Crystal & Space group & System & Method & Remark & Result & experimental value \\
\hline
NbKSe₃ & Amm2 & - & DFT (PBEsol) & - & bulk modulus 39 GPa & - \\
Ga₄Ni₄Nb₃Ta & P-43m & - & rSCAN & doubtful: the gap is so narrow that the bands may be inverted & mean electron mass 0.34 m_e & - \\
HfWRuC & P-6m2 & - & DFT (PBEsol) & - & bulk modulus 265 GPa & - \\
AlZn₂Pt₃ & Cmmm & - & vdW-DF-C09 & - & volume 14 Å³/atom & - \\
ZnCd₂Mg₂Se₅ & Imm2 & on the lattice of Mg2Cd2ZnS5 & r2SCAN meta-GGA & - & calculated band gap 2.4 eV & - \\
Mg₂Na₂Si₂O₇ & P-31m & - & DFT (PBEsol) & - & volume 11 Å³/atom & - \\
Hf₂GeS₄Se₂ & Cm & - & r²SCAN+D3(BJ) & - & mean electron mass 0.67 m_e & - \\
AgAuMgBa & R3m & - & MACE-MPA-0 (machine-learned potential) & - & elastic constant C44 13.97 GPa; Poisson's ratio (Hill average) 0.270; longitudinal speed of sound in a polycrystal 2.813 km/s; transverse speed of sound in a polycrystal 1.579 km/s; elastic Debye temperature 171.2 K & - \\
NbAl₂KO₆ & R3 & - & HSE06 hybrid DFT & - & calculated smallest direct gap 4.676 eV & - \\
ZnLiRbS₂ & C2/c & - & DD-r²SCANH+SOC & - & calculated smallest direct gap 4.832 eV & - \\
PtAg₅ & Pmmm & - & DFT (PBEsol) & - & lowest optical phonon at the zone centre (negative if imaginary) 49.05 cm⁻¹ & - \\
tetragonal BiOBr & - & - & r²SCAN+D3(BJ) & - & lattice constant a 3.918 Å; lattice constant c 8.202 Å; density 8.043 g/cm³; mean distance to the nearest neighbour 2.607 Å; mean distance from Bi to its 4 nearest neighbours 2.321 Å & a = 3.928, c = 8.116 Å (tetragonal), density 8.08 g/cm³ (288 K) \\
InK₂Cl₅ & C2 & on the lattice of K2InBr5 & PET-MAD-S 1.6 (machine-learned potential) & - & lowest optical phonon at the zone centre (negative if imaginary) 40.93 cm⁻¹ & - \\
SrAg5 & P6/mmm & -1.5% biaxial strain in the (11-20) plane & optB88-vdW & - & volume 22 Å³/atom & unstrained SrAg5 (P6/mmm): volume 21.47 Å³/atom (diffraction) \\
BNbO4 & F-43m & +1% biaxial strain in the (001) plane & HSEsol & - & calculated smallest direct gap 6.165 eV & - \\
NiTiAs & P6₃/mmc & on the lattice of HfNiAs & AM05 & - & net moment 0.0 μB/atom & - \\
Mg₇CaO₈ & P3m1 & - & r2SCAN meta-GGA & - & static permittivity 6 & - \\
BiZnS₂I & C2/m & - & PET-OMat-S (machine-learned potential) & - & lowest optical phonon at the zone centre (negative if imaginary) -84.14 cm⁻¹ & - \\
AgCsBr₂ & P4/nmm & - & DFT (PBEsol) & - & volume 34 Å³/atom & AgCsBr2 (Cmcm): volume 33.86 Å³/atom (diffraction) \\
PdMo₈ & I4/mmm & - & DFT (PBEsol) & - & density of states within about 0.2 eV of the Fermi level 0.962 states/eV per atom; shear modulus (Hill average) 81.88 GPa; Young's modulus (Hill average) 222.5 GPa; elastic constant C11 353.9 GPa; elastic constant C12 233.0 GPa; elastic constant C13 190.9 GPa & - \\
Ti3Zn2Cd & Cmmm & on the lattice of Ti3Zn2Ga & DFT (PBEsol) & - & net moment 0.0 μB/atom & - \\
YMnSi & P4/nmm & on the lattice of LaMnSi & HSEsol & - & density of states within about 0.2 eV of the Fermi level 0.467 states/eV per atom; spin polarisation near the Fermi level -58.40 %; largest spin moment on one atom 3.915 μB & - \\
Co₂YP₂ & I4/mmm & -1.6% biaxial strain in the (100) plane & HSE06 hybrid DFT & - & net moment 0.4 μB/atom & - \\
Cs2MgH4 & I4/mmm & +1.6% uniaxial strain along [100] & DFT (PBEsol) & - & lowest optical phonon at the zone centre (negative if imaginary) 61.80 cm⁻¹ & - \\
Bi₂S₃ & R-3c & - & DFT (PBEsol) & - & volume 27 Å³/atom & Bi2S3 (Pnma): volume 25.36 Å³/atom (diffraction) \\
TiIrZn2 & F-43m & - & HSE06 hybrid DFT & - & density of states within about 0.2 eV of the Fermi level 0.595 states/eV per atom; mean Fermi velocity 4.176 10⁵ m/s & - \\
BiPb₂Sr & P4/mmm & -1.6% biaxial strain in the (110) plane & OFR2 & - & volume 30 Å³/atom & - \\
BeZnTe2 & P-4m2 & +0.8% uniaxial strain along [110] & PET-OMat-S (machine-learned potential) & - & volume 26 Å³/atom & - \\
epsilon-SnCu₃ & Pmmn & +0.8% biaxial strain in the (001) plane & SevenNet-l3i5 (machine-learned potential) & - & volume 14 Å³/atom & unstrained SnCu3 (Pmmn): volume 14.05 Å³/atom (diffraction) \\
VW2S4 & C2/m & - & r2SCAN meta-GGA & - & volume 17 Å³/atom & - \\
Nb₂B & R3m & - & HSE06 hybrid DFT & - & calculated band gap 0.0 eV & - \\
HgMg₃S₄ & P-43m & +3% biaxial strain in the (110) plane & vdW-DF-cx & - & energy relative to the unstrained cell 11.81 meV/atom; mean in-plane stress, positive in tension 2.658 GPa & - \\